PBEsol run on InAl₄PSb₄ (space group I4̄, tetragonal), at 0.5 GPa finished: mean atomic volume = 27.7 Å³/atom
HSE12s run on Gd2Cu2In (space group P4/mbm) finished: mean atomic volume = 22.4 Å³/atom
LDA run on Li₂TlAsS₄ (space group I4̄2m, tetragonal) finished: mean atomic volume = 20.6 Å³/atom
SevenNet-0+D3(BJ) (machine-learned potential) run on Ce₂HfO₆ (space group P3̄m1, trigonal), -1% uniaxial strain along [0001] finished: mean atomic volume = 12.4 Å³/atom
SevenNet-0+D3(BJ) (machine-learned potential) run on C7H9NO2S (space group P1) finished: mean atomic volume = 9.2 Å³/atom; vs lab value: volume 10.14 Å³/atom (295 K, diffraction)
HSE06 run on BeGa2Te4 (space group I-4), -1% biaxial strain in the (001) plane finished: mean atomic volume = 28.3 Å³/atom
PET-MAD-S 1.6 (machine-learned potential) run on Nb11W (space group Immm) finished: mean atomic volume = 18.0 Å³/atom
PBEsol run on CsZn₄Sb₂As (space group P4/mmm, tetragonal) finished: mean atomic volume = 25.5 Å³/atom
r2SCAN+rVV10 run on AgNCO (space group Cm, monoclinic) finished: mean atomic volume = 13.7 Å³/atom
r2SCAN run on Ta₈In (space group I4/mmm, tetragonal) finished: mean atomic volume = 18.5 Å³/atom
MACE-MPA-0 (machine-learned potential) run on Ru₂RhNiAl₄ (space group P4mm, tetragonal) finished: mean atomic volume = 13.2 Å³/atom
PET-OMat-S (machine-learned potential) run on Cd₃HgZn₄S₈ (space group R3m, rhombohedral) finished: mean atomic volume = 23.2 Å³/atom
MACE-MPA-0 (machine-learned potential) run on Mo₅Rh₃Ni₂ (space group Cm, monoclinic), at 10 GPa finished: mean atomic volume = 13.7 Å³/atom
PBEsol run on CoCrCl₆ (space group R3̄, rhombohedral) finished: mean atomic volume = 19.2 Å³/atom
PBEsol run on IrRh6In (space group P4/mmm), +1.5% uniaxial strain along [001] finished: mean atomic volume = 14.3 Å³/atom
PET-OMat-S (machine-learned potential) run on Pd₆Se (space group R3̄m, rhombohedral), -1% uniaxial strain along [1-100] finished: mean atomic volume = 15.6 Å³/atom
PBEsol run on CoPtPdSi₃ (space group P4mm, tetragonal), at 15 GPa finished: mean atomic volume = 12.0 Å³/atom
PBEsol run on NdZnPO (space group R3̄m, rhombohedral) finished: mean atomic volume = 16.7 Å³/atom
SevenNet-0 (machine-learned potential) run on VCrRh₁₀ (space group Imm2, orthorhombic) finished: mean atomic volume = 14.0 Å³/atom
r2SCAN run on Pt₃Co₅Pd₂ (space group P3m1, trigonal) finished: mean atomic volume = 13.4 Å³/atom
PBEsol run on double perovskite Sr₂AlTaO₆ (space group Fm3̄m, cubic) finished: mean atomic volume = 11.8 Å³/atom
PBEsol run on LaSeO (space group Cmce) finished: mean atomic volume = 20.3 Å³/atom
r2SCAN run on Ti₃NbMn₄ (space group Pmmm, orthorhombic) finished: mean atomic volume = 13.3 Å³/atom
N12 run on ScNbCoSi₂ (space group C2/m, monoclinic) finished: mean atomic volume = 14.5 Å³/atom
PBEsol run on Y2Ni3ZnGe4 (space group P-4m2) finished: mean atomic volume = 15.9 Å³/atom
HSE06 run on VAu₄ (space group C2/m, monoclinic), +1% biaxial strain in the (100) plane finished: mean atomic volume = 17.4 Å³/atom
MACE-MPA-0 (machine-learned potential) run on Ti₅Mo₄Ir (space group P4/mmm, tetragonal) finished: mean atomic volume = 15.7 Å³/atom
HSE06 run on SrIrNi (space group Imma, orthorhombic), -1.6% uniaxial strain along [100] finished: mean atomic volume = 17.7 Å³/atom
LDA run on PtSi (space group P6₃/mmc, hexagonal) finished: mean atomic volume = 15.4 Å³/atom; vs lab value: PtSi (Pnma): volume 14.95 Å³/atom (diffraction)
MS-B86bl run on RbKBa₂P₂ (space group P4̄m2, tetragonal) finished: mean atomic volume = 39.4 Å³/atom
PBEsol run on Ti2RuSi2 (space group P4/mbm) finished: mean atomic volume = 14.3 Å³/atom
r2SCAN+D3(BJ) run on C₇H₇ClO₄ (space group P1̄, triclinic), at 2 GPa finished: mean atomic volume = 9.0 Å³/atom; vs lab value: C7H7ClO4 (P-1) at ambient pressure: volume 10.36 Å³/atom (120 K, diffraction)